Formula	Symmetry	Case	measured	Method	Remark	Result
HfTaCd	#129	-	-	MACE-MPA-0 (machine-learned potential)	doubtful: it relaxed to a cell whose proportions differ from the given one's by over 8%	G_VRH 31.64 GPa; Hill-averaged Young's modulus 84.66 GPa; elastic stiffness coefficient c11 127.2 GPa; elastic stiffness coefficient c12 71.00 GPa; elastic stiffness coefficient c13 78.53 GPa; elastic stiffness coefficient c33 88.41 GPa
Ti2NbBi	#123	-	-	HSE06	-	cell volume per atom 19 Å³ per atom
Rh2PdAl3	#123	-	-	HSE06	-	calculated bandgap energy 0.0 eV
Ta2W	#139	-	-	SCAN	-	calculated bandgap energy 0.0 eV
Ra3Sr3Se2O4	#2	constrained to the Ra3Sr3S2O4 lattice	-	PBEsol	without LO-TO splitting	top zone-centre optical mode 387 cm-1
MoNi5	#65	-	-	PBEsol	-	enthalpy of formation -0.1 eV/atom
MnCo	Cmmm	-	-	PBEsol	not the ground state; doubtful	density of electronic states g(E) within roughly 0.2 eV on either side of the Fermi level 1.029 states/eV per atom; near-E_F spin polarization 1.56 %; largest on-site spin moment 1.973 Bohr magnetons
SrNb2O6	#12	-	-	PBEsol	-	θ_D from elastic constants 425.8 K
KZn2InSe4	I222	-	-	HSE06	-	lowest optical phonon frequency at Γ (imaginary shown as negative) -61.18 cm-1
GaScIn2N4	#8	-	-	HSE06	-	lowest optical phonon frequency at Γ (imaginary shown as negative) 99.46 cm-1
SnSi3	#164	-	-	LDA	-	cell volume per atom 23 Å³ per atom
W2S5O	C2/m	-	-	LDA	doubtful: it includes the strain energy of another functional's geometry	enthalpy of formation -0.5 eV/atom
Mg2Si	Fm-3m	-1% biaxial strain in the (111) plane	unstrained Mg2Si (Fm-3m): volume = 21.34 Å³/atom (diffraction)	r2SCAN	-	cell volume per atom 21 Å³ per atom
Hf2NbSb	P4/mmm	-	-	r2SCAN	-	cell volume per atom 21 Å³ per atom
BaPdZn2Si	#107	[110]–[001] shear strain: +3%	-	r2SCAN	-	density of electronic states g(E) within roughly 0.2 eV on either side of the Fermi level 0.430 states/eV per atom; elastic strain energy 2.076 meV atom⁻¹; shear stress σ_s 1.098 GPa
B20 RhSn	-	-	-	PBEsol+DMFT	-	largest long-lived d-shell local moment in the paramagnetic state 0.043 Bohr magnetons; max. d-shell μ_inst 1.142 Bohr magnetons; quasiparticle mass renormalization 1.098